Simulation summary

Mo2Te3Se (P-6m2, No. 187) by r2SCAN+rVV10 → elastic shear modulus 31 GPa, tensile modulus 75 GPa
Y4Ni3Si (yttrium nickel silicide) (Pmm2, No. 25) by r²SCAN → elastic shear modulus 25 GPa, tensile modulus 68 GPa
ScSbO3 (R-3, No. 148) by r²SCAN → elastic shear modulus 20 GPa, tensile modulus 49 GPa
K3O (potassium oxide) (P6_3/mcm, No. 193) by r2SCAN+D3 → elastic shear modulus 2 GPa, tensile modulus 5 GPa
ReZnSiO2N2 (Cm, No. 8) by PBEsol → elastic shear modulus 123 GPa, tensile modulus 319 GPa
Ra3Ge2Po6 (R-3c) by r²SCAN → elastic shear modulus 9 GPa, tensile modulus 23 GPa
Sc35KAs28Te14 (P-3, No. 147) by r²SCAN → elastic shear modulus 16 GPa, tensile modulus 38 GPa
La3Lu2Al3O12 (Ia-3d) by r²SCAN → elastic shear modulus 76 GPa, tensile modulus 194 GPa
Ti2Ga5Ge (titanium gallium germanide) (P4_2/nnm, No. 134) by r²SCAN → elastic shear modulus 84 GPa, tensile modulus 201 GPa
GaCuLa4As2F2 (P6_3/mmc, No. 194) by PBEsol → elastic shear modulus 34 GPa, tensile modulus 89 GPa
Li7ZnP (lithium zinc phosphide) (P3m1, No. 156) by r²SCAN → elastic shear modulus 24 GPa, tensile modulus 57 GPa
Th2TeSe3 (Pmn2_1, No. 31) by r2SCAN+rVV10 → elastic shear modulus 35 GPa, tensile modulus 92 GPa
BaNi2As2O8 (R-3, No. 148) by r²SCAN → elastic shear modulus 45 GPa, tensile modulus 111 GPa
epsilon-SnCu3 (Cmcm, No. 63) by r²SCAN → elastic shear modulus 46 GPa, tensile modulus 123 GPa; vs measured: SnCu3 (Pmmn): shear modulus 41.69 GPa (293 K, from Young's modulus and Poisson's ratio measured in compression); SnCu3 (phase not stated): Young's modulus 141 GPa (intermetallic grain in 78Bi-14Cu-8Sn solder, nanoindentation)
TaZnCu15Y7O32 (P1, No. 1) by r2SCAN+U → elastic shear modulus 73 GPa, tensile modulus 192 GPa
ErMo15C8 (P1) by PBEsol → elastic shear modulus 148 GPa, tensile modulus 379 GPa